DFT results

## KMn(CO3)2 (P-1)
r²SCAN+U results
theoretical smallest direct band-gap energy E_g,dir: 1.62 eV

## RbCoF4 (P4/mbm)
HSE06 results
theoretical smallest direct band-gap energy E_g,dir: 4.23 eV
ρ: 3.96 g/cm3

## Li8Cu2O5 (I4/m)
HSE06 results
theoretical smallest direct band-gap energy E_g,dir: 3.43 eV

## ilmenite-type MgGeO3
HSE06 results
theoretical smallest direct band-gap energy E_g,dir: 6.08 eV
experiment: MgGeO3 (Pbca): optical gap 5.68 eV (polycrystal, 295 K, diffuse reflectance)

## RhTeI (P3m1)
HSE06 results
theoretical smallest direct band-gap energy E_g,dir: 1.35 eV

## KPbBrF2 (I4mm)
HSE06 results
theoretical smallest direct band-gap energy E_g,dir: 4.81 eV

## AgHgSCl (P2/m)
HSE06 results
theoretical smallest direct band-gap energy E_g,dir: 2.29 eV

## Cs3Ag3C16Cl6 (Pm)
r²SCAN+rVV10 results
theoretical smallest direct band-gap energy E_g,dir: 0.24 eV

## Ra3Cd2O3S2 (R3m)
HSE06 results
theoretical smallest direct band-gap energy E_g,dir: 2.86 eV

## CsTaI6 (R-3)
HSE06 results
theoretical smallest direct band-gap energy E_g,dir: 1.81 eV
theoretical energy gap including spin-orbit interaction: 1.25 eV

## AgBiTe2 (R-3m)
HSE06 results
theoretical smallest direct band-gap energy E_g,dir: 1.42 eV
ρ: 8.06 g/cm3
formation energy with respect to competing phases: 21 meV atom⁻¹
experiment: AgBiTe2 (phase not stated): density 8.14 g/cm³ (X-ray density); AgBiTe2 (rocksalt (B1), Fm-3m): band gap 0.3 eV

## Ca2FeH6 (Fm-3m)
PBE results
theoretical smallest direct band-gap energy E_g,dir: 1.44 eV

## Tl2YAuTe3 (P-1)
r²SCAN+rVV10 results
theoretical smallest direct band-gap energy E_g,dir: 1.28 eV

## HgF2 (Pnma)
r2SCAN results
theoretical smallest direct band-gap energy E_g,dir: 1.35 eV

## Cr(SeO4)F (P4/n)
r²SCAN+U results
theoretical smallest direct band-gap energy E_g,dir: 3.11 eV

## NaGd2BS5 (I4/mcm)
PBE results
theoretical smallest direct band-gap energy E_g,dir: 0.93 eV